Calculated properties

Hf2Pt2AlSb [I-42d, no. 122]; r2SCAN shifted to the HSE06 gap; refractive index at 589 nm (across c) 4.93; refractive index at 589 nm (along c) 4.95
C15H12F3N3 [P-1, no. 2]; r2SCAN+rVV10 shifted to the HSE06 gap; refractive index at 589 nm (at 44° from a) 1.53; refractive index at 589 nm (at 56° from b) 1.87; refractive index at 589 nm (at 43° from b) 2.35
Dion–Jacobson RbLaNb2O7 [P4/mmm, no. 123]; r2SCAN shifted to the HSE06 gap; refractive index at 589 nm (across c) 2.05; refractive index at 589 nm (along c) 2.09
BaAg(SO4)2 [P-1, no. 2]; r2SCAN shifted to the HSE06 gap; refractive index at 589 nm (at 48° from b) 1.77; refractive index at 589 nm (at 31° from c) 2.20; refractive index at 589 nm (at 6° from a) 2.80
NaTlReCl6 [P-31c, no. 163]; r2SCAN+rVV10 shifted to the HSE06 gap; refractive index at 589 nm (across c) 1.97; refractive index at 589 nm (along c) 1.99
Rb3HBrCl [P2_1/m, no. 11]; r2SCAN+rVV10 shifted to the HSE06 gap; refractive index at 589 nm (perpendicular to the ab plane) 1.60; refractive index at 589 nm (along b) 1.61; refractive index at 589 nm (along a) 1.61
Cs3AgHg2Cl8 [P-3m1, no. 164]; r2SCAN+rVV10 shifted to the HSE06 gap; refractive index at 589 nm (across c) 1.89; refractive index at 589 nm (along c) 1.95
Li3Dy2TmSe6 [C2/m, no. 12]; r2SCAN shifted to the HSE06 gap; refractive index at 589 nm (perpendicular to the ab plane) 2.53; refractive index at 589 nm (along a) 2.68; refractive index at 589 nm (along b) 2.68
CsNa2GaF6 [R3, no. 146]; r2SCAN shifted to the HSE06 gap; refractive index at 589 nm (across c) 1.43; refractive index at 589 nm (along c) 1.42
KTP-type KGa(PO4)F; r2SCAN shifted to the HSE06 gap; refractive index at 589 nm (along a) 1.58; refractive index at 589 nm (along b) 1.58; refractive index at 589 nm (along c) 1.57
silver metaphosphate [P2_1/c, no. 14]; r2SCAN shifted to the HSE06 gap; refractive index at 589 nm (nearly perpendicular to the ab plane) 1.73; refractive index at 589 nm (at 9° from a) 1.75; refractive index at 589 nm (along b) 1.76
magnesium tantalate [Pmn2_1, no. 31]; r2SCAN shifted to the HSE06 gap; refractive index at 589 nm (along a) 2.17; refractive index at 589 nm (along b) 2.19; refractive index at 589 nm (along c) 2.11 [lab value: MgTa2O6 (P42/mnm): refractive index = 2.07 (in the basal plane, direct focusing in a polarizing microscope), refractive index = 2.18 (along c, direct focusing in a polarizing microscope)]
Ba2LuWO6 [R-3m, no. 166]; r2SCAN+U shifted to the HSE06 gap; refractive index at 589 nm (across c) 2.00; refractive index at 589 nm (along c) 2.03
KNaSO4 [P3m1, no. 156]; r2SCAN shifted to the HSE06 gap; refractive index at 589 nm (across c) 1.54; refractive index at 589 nm (along c) 1.55 [lab value: refractive index = 1.49 (powder, at 589 nm, in the basal plane, grain immersion), refractive index = 1.494 (powder, at 589 nm, along c, grain immersion)]
Mg2Co3O8 [P63mc]; r2SCAN+U shifted to the HSE06 gap; refractive index at 589 nm (across c) 3.16; refractive index at 589 nm (along c) 2.56
C8H10Br2N6O2Zn [P-1]; r2SCAN+rVV10 shifted to the HSE06 gap; refractive index at 589 nm (at 24° from c) 1.71; refractive index at 589 nm (at 16° from b) 1.82; refractive index at 589 nm (at 10° from a) 1.97
AuSiP [R3m, no. 160]; r2SCAN shifted to the HSE06 gap; refractive index at 589 nm (across c) 3.94; refractive index at 589 nm (along c) 3.97
bismuth(III) selenide [P2_1/m, no. 11]; r2SCAN+rVV10 shifted to the HSE06 gap; refractive index at 589 nm (at 26° from a) 4.81; refractive index at 589 nm (at 35° from c) 5.20; refractive index at 589 nm (along b) 5.50
MnGa2Br4Cl4 [C2/m, no. 12]; r2SCAN+U+rVV10 shifted to the HSE06 gap; refractive index at 589 nm (at 46° from c) 1.83; refractive index at 589 nm (along b) 1.86; refractive index at 589 nm (at 40° from a) 1.89
Cs3LiMg2Cl8 [P-3m1]; r2SCAN+rVV10 shifted to the HSE06 gap; refractive index at 589 nm (across c) 1.63; refractive index at 589 nm (along c) 1.65
2H-MoS2 [P63/mmc]; r2SCAN+rVV10 shifted to the HSE06 gap; refractive index at 589 nm (across c) 5.16; refractive index at 589 nm (along c) 3.11 [lab value: refractive index = 4.336 (molybdenite, in the basal plane), refractive index = 4.7 (hexagonal, at 589 nm, single value for anisotropic crystal)]
KTlNiF6 [P-31c, no. 163]; r2SCAN+U shifted to the HSE06 gap; refractive index at 589 nm (across c) 1.54; refractive index at 589 nm (along c) 1.48
Cs2Th2S5 [Cmce]; r2SCAN+rVV10 shifted to the HSE06 gap; refractive index at 589 nm (along a) 2.35; refractive index at 589 nm (along b) 2.61; refractive index at 589 nm (along c) 2.61
K3NpMo2O10 [P-1, no. 2]; r2SCAN shifted to the HSE06 gap; refractive index at 589 nm (at 28° from a) 1.77; refractive index at 589 nm (at 35° from c) 1.78; refractive index at 589 nm (at 31° from b) 1.85
Ag2O [Ibam]; r2SCAN shifted to the HSE06 gap; refractive index at 589 nm (along a) 2.83; refractive index at 589 nm (along b) 2.99; refractive index at 589 nm (along c) 3.39 [lab value: Ag2O (Pn-3m): refractive index = 2.7]
KIn3Cr2O8(OH)6 [R-3m]; r2SCAN shifted to the HSE06 gap; refractive index at 589 nm (across c) 1.91; refractive index at 589 nm (along c) 1.95
paradamite (Zn2(AsO4)(OH)); r2SCAN shifted to the HSE06 gap; refractive index at 589 nm (at 48° from c) 1.74; refractive index at 589 nm (at 22° from b) 1.77; refractive index at 589 nm (at 41° from a) 1.77
CaSnN2 [R-3m, no. 166]; r2SCAN shifted to the HSE06 gap; refractive index at 589 nm (across c) 2.64; refractive index at 589 nm (along c) 2.52
AlHSe [Pnnm, no. 58]; r2SCAN+rVV10 shifted to the HSE06 gap; refractive index at 589 nm (along a) 2.24; refractive index at 589 nm (along b) 2.20; refractive index at 589 nm (along c) 2.32
Ba3Sb4 [Fdd2]; r2SCAN+rVV10 shifted to the HSE06 gap; refractive index at 589 nm (along a) 3.03; refractive index at 589 nm (along b) 3.41; refractive index at 589 nm (along c) 3.27
barium metatantalate [C2/m, no. 12]; r2SCAN shifted to the HSE06 gap; refractive index at 589 nm (along b) 1.88; refractive index at 589 nm (at 21° from c) 1.92; refractive index at 589 nm (at 43° from a) 2.02
CuAlTeS [I2_12_12_1, no. 24]; r2SCAN shifted to the HSE06 gap; refractive index at 589 nm (along a) 2.85; refractive index at 589 nm (along b) 2.85; refractive index at 589 nm (along c) 2.95